Ge1 Si3 in P2/m, No. 10, -2.4% biaxial (100) strain at constant perpendicular cell length by GFN1-xTB (tight binding) → calculated band gap 0.0 eV
Mg1 O2 Zn1 in Cmmm, No. 65 by DFT (PBE) → calculated band gap 2.0 eV [experiment: Mg1 O2 Zn1 (alloy, P63mc): band gap 4.5 eV (film)]
Cu2GaAlO4 in P-3m1, +1% uniaxial strain along [11-20] by DFT-LDA → energy relative to the unstrained cell 0.763 meV/atom, uniaxial stress, positive in tension 2.375 GPa
Si1 Ti1 in Cmmm, No. 65 by PW91 → density of states within about 0.2 eV of the Fermi level 0.543 states/eV per atom
τ-Zr<sub>2</sub>Co<sub>21</sub>B<sub>6</sub> by DFT-LDA → magnetic moment 0.6 μB/atom
C1 Ge3 Si2 in Imm2, No. 44, uniaxial [001] strain of +3% by DFT-LDA → volume 17 Å³/atom
Al1 Cu3 In2 O6 in C2/m, No. 12 by AM05 (remark: without LO-TO splitting) → highest zone-center phonon 686 cm-1
Cu3 Na3 P2 in Pmmm, No. 47 by MACE-MPA-0 (machine-learned potential) (remark: without LO-TO splitting) → highest zone-center phonon 517 cm-1